{"formula": "LaCuTeS", "sg": "P2₁/c, No. 14", "xc": "r2SCAN", "net magnetic moment μ [μB/atom]": 0.00}
{"formula": "vacancy-ordered double perovskite Cs₂SnCl₆", "xc": "r2SCAN+rVV10", "volume [Å³/atom]": 30.2, "experimental value": "volume = 30.97 Å³/atom (diffraction)"}
{"formula": "ordered K₀.₅Na₀.₅H", "sg": "R-3m, No. 166", "xc": "r2SCAN", "calculated min. direct gap [eV]": 4.18}
{"formula": "LiMgSCl", "sg": "P4/nmm, No. 129", "xc": "time-dependent LDA", "position of the main maximum of −Im(1/ε) in TD-DFT [eV]": 17.6}
{"formula": "BaCuSn₂", "sg": "Cmcm, No. 63", "xc": "phonons alone in PBEsol, at 300 K", "electronic mean free path ℓ at T = 300 K [nm]": 6.7}
{"formula": "Hg₃Cl₂", "sg": "C2/m, No. 12", "xc": "r2SCAN+rVV10", "density [g/cc]": 8.45, "decomposition energy (negative if stable) [meV per atom]": 22, "E_coh [eV per atom]": 1.54}
{"formula": "LiTiPtIn", "sg": "F-43m", "xc": "r2SCAN", "remark": "without LO-TO splitting", "highest-frequency Γ mode without LO–TO splitting [1/cm]": 387}
{"formula": "PtCu", "sg": "P4/mmm", "xc": "PBEsol", "resistivity ρ at 300 K [μΩ-cm]": 6.8}
{"formula": "Li5Al6H2F2", "sg": "R-3m", "xc": "r2SCAN+rVV10", "density [g/cc]": 2.23, "decomposition energy (negative if stable) [meV per atom]": 41, "E_coh [eV per atom]": 3.43, "total DOS at the Fermi energy [per eV per atom]": 0.15}
{"formula": "Zr₂SnSb₃", "sg": "P-4m2, No. 115", "xc": "phonons alone in PBEsol, at 300 K", "electronic mean free path ℓ at T = 300 K [nm]": 7.6}
{"formula": "normal spinel Mg2SnO4", "sg": "Fd-3m", "xc": "r2SCAN", "density [g/cc]": 4.88, "decomposition energy (negative if stable) [meV per atom]": 37, "E_coh [eV per atom]": 5.05, "experimental value": "density = 4.74 g/cm³"}
{"formula": "PbSb2O6-type CaSb2O6", "sg": "P-31m", "xc": "r2SCAN", "heat of formation [eV per atom]": -2.07}
{"formula": "Sr₂BiNbO₆", "sg": "R3, No. 146", "xc": "r2SCAN", "volume [Å³/atom]": 15.3}
{"formula": "KTlCl₂", "sg": "P4/mmm, No. 123", "xc": "optB86b-vdW", "net magnetic moment μ [μB/atom]": 0.00}
{"formula": "Y₂MgAl₃", "sg": "R-3m, No. 166", "xc": "r2SCAN", "density [g/cc]": 3.67, "decomposition energy (negative if stable) [meV per atom]": 29, "E_coh [eV per atom]": 3.90, "total DOS at the Fermi energy [per eV per atom]": 0.63}
{"formula": "defect chalcopyrite HgGa₂Te₄", "xc": "r2SCAN, of the electrons alone, at long wavelengths", "birefringence": 0.035, "optical index n": 3.167}
{"formula": "NbIBrCl₃", "sg": "P2₁, No. 4", "xc": "r2SCAN+rVV10", "heat of formation [eV per atom]": -1.20}
{"formula": "Y₂BiThO₄", "sg": "P4/mmm, No. 123", "xc": "r2SCAN+rVV10, for the best-conducting or the mean polarisation", "lowest plasmon energy (best-conducting or mean polarization) [eV]": 2.03}
{"formula": "Mg₂Ga₂O₅", "sg": "C2/m, No. 12", "xc": "r2SCAN, averaged at 300 K", "average effective mass of holes [m_e]": 5.57}
{"formula": "Ga6S7", "sg": "P3m1", "xc": "r2SCAN", "net magnetic moment μ [μB/atom]": 0.00}
{"formula": "B2 CsBr", "xc": "r2SCAN", "net magnetic moment μ [μB/atom]": 0.00}
{"formula": "CsKV₂S₆", "sg": "P1, No. 1", "xc": "r2SCAN", "density [g/cc]": 2.91, "decomposition energy (negative if stable) [meV per atom]": 41, "E_coh [eV per atom]": 4.00}
{"formula": "K9Ca3Rh4Si4", "sg": "Fmmm", "xc": "r2SCAN", "density [g/cc]": 1.75, "decomposition energy (negative if stable) [meV per atom]": 33, "E_coh [eV per atom]": 3.22, "total DOS at the Fermi energy [per eV per atom]": 0.52}
{"formula": "Ta₂O₅", "sg": "I4/mmm, No. 139", "xc": "r2SCAN", "remark": "without LO-TO splitting", "highest-frequency Γ mode without LO–TO splitting [1/cm]": 1040}